{"compound": "pyrite-type ZnSe2", "space_group": "Pa-3", "method": "PBEsol", "volume [Å³/atom]": 20.2}
{"compound": "tetragonal AlPt2Zn", "space_group": "P4/mmm", "method": "r2SCAN", "volume [Å³/atom]": 14.2}
{"compound": "tetragonal Cu2LiS4Sb", "space_group": "I-42m", "method": "r2SCAN", "volume [Å³/atom]": 20.1}
{"compound": "orthorhombic AuBiO3", "space_group": "Pnma", "method": "r2SCAN+rVV10", "volume [Å³/atom]": 14.5}
{"compound": "TaVNi", "space_group": "Amm2", "method": "r2SCAN", "volume [Å³/atom]": 13.7}
{"compound": "monoclinic Ca7O32PdSn16", "space_group": "Cm", "method": "r2SCAN", "volume [Å³/atom]": 15.2}
{"compound": "orthorhombic Cu3O7Sr2Y", "space_group": "Pmmm", "method": "r2SCAN+rVV10", "volume [Å³/atom]": 12.3}
{"compound": "rhombohedral B6GaO18ScSr6", "space_group": "R-3", "method": "r2SCAN", "volume [Å³/atom]": 11.9}
{"compound": "monoclinic In2Li2Se6Si", "space_group": "Cc", "method": "r2SCAN+rVV10", "volume [Å³/atom]": 25.2, "experimental value": "volume 25.07 Å³/atom (296 K, diffraction)"}
{"compound": "Co3RuGa4", "space_group": "Pmmm", "method": "r2SCAN", "volume [Å³/atom]": 12.2}
{"compound": "monoclinic AlGe", "space_group": "P2_1/c", "method": "r2SCAN", "volume [Å³/atom]": 21.1}
{"compound": "Lu6ZnIn5O18", "space_group": "Cm", "method": "r2SCANh", "volume [Å³/atom]": 13.2}
{"compound": "tetragonal CdMg4Se5", "space_group": "I-4", "method": "r2SCAN+rVV10", "volume [Å³/atom]": 26.5}
{"compound": "monoclinic AsBi3S6", "space_group": "P2_1/m", "method": "r2SCAN+rVV10", "volume [Å³/atom]": 25.7}
{"compound": "orthorhombic NiTi", "space_group": "Cmmm", "system": "spin polarisation off", "method": "r2SCAN", "volume [Å³/atom]": 13.3, "experimental value": "NiTi (P21/m): volume 13.68 Å³/atom (diffraction)"}
{"compound": "cubic NiSi64", "space_group": "P-43m", "system": "spin polarisation off", "method": "r2SCAN+rVV10", "volume [Å³/atom]": 19.8}
{"compound": "rhombohedral LaSiTe3", "space_group": "R-3", "method": "r2SCAN", "volume [Å³/atom]": 37.9}
{"compound": "monoclinic PbTe4Y2", "space_group": "C2/m", "method": "r2SCAN+rVV10", "volume [Å³/atom]": 35.4}
{"compound": "monoclinic Ge2O6Si", "space_group": "C2/c", "method": "r2SCAN", "volume [Å³/atom]": 14.7}
{"compound": "orthorhombic Ga2PbTe4", "space_group": "Cccm", "method": "r2SCAN+rVV10", "volume [Å³/atom]": 31.8}
{"compound": "cubic BaGePt", "space_group": "P2_13", "method": "r2SCAN+rVV10", "volume [Å³/atom]": 25.7, "experimental value": "volume 25.59 Å³/atom (diffraction)"}
{"compound": "cubic Mg4Se3Te", "space_group": "P-43m", "method": "r2SCAN+rVV10", "volume [Å³/atom]": 27.8}
{"compound": "tetragonal Cu3S4Ti", "space_group": "I-42m", "method": "r2SCAN+rVV10", "volume [Å³/atom]": 18.2}
{"compound": "tetragonal AuBe2Zr2", "space_group": "P4/mbm", "method": "r2SCAN", "volume [Å³/atom]": 15.7}
{"compound": "orthorhombic GeSiZr", "space_group": "Cmcm", "method": "r2SCAN", "volume [Å³/atom]": 17.5}
{"compound": "Sr7Mg16GaO24", "space_group": "Fmm2", "method": "r2SCAN", "volume [Å³/atom]": 12.2}
{"compound": "orthorhombic Ca3N3V", "space_group": "Cmcm", "method": "r2SCANh", "volume [Å³/atom]": 15.8, "experimental value": "volume 16.04 Å³/atom (diffraction)"}
{"compound": "Y16Mo15PoO48", "space_group": "P-1", "method": "r2SCAN+U", "volume [Å³/atom]": 12.5}
{"compound": "Mg24Zn8Te31Se", "space_group": "R3m", "method": "HSEsol", "volume [Å³/atom]": 31.6}
{"compound": "triclinic Nb4O32P8PdRb3", "space_group": "P1", "method": "HSE06", "volume [Å³/atom]": 16.4}
{"compound": "monoclinic Sc2Te", "space_group": "C2/m", "method": "r2SCAN+rVV10", "volume [Å³/atom]": 23.8}
{"compound": "La2Pd2In", "space_group": "P4/mbm", "method": "r2SCAN+rVV10", "volume [Å³/atom]": 24.4}